NaSb (P21/c, No. 14) by RPBE => mean atomic volume 32 Å^3/atom [lab value: volume 29.80 Å³/atom (diffraction)]
rhombohedral perovskite lanthanum aluminum oxide by r2SCAN0 => mean atomic volume 11 Å^3/atom [lab value: volume 10.85 Å³/atom (diffraction)]